Benchmark for TlPbAs3S6 (Fdd2)

Volume. Calculations give 25.66 Å³/atom with r2SCAN meta-GGA. Experiment gives 24.40 Å³/atom (diffraction).

Density. Calculations give 4.88 g/cm³ with r2SCAN meta-GGA. In the lab it is 5.09 g/cm³ (edenharterite, calculated from X-ray cell) and 5.13 g/cm³ (edenharterite, calculated from X-ray cell).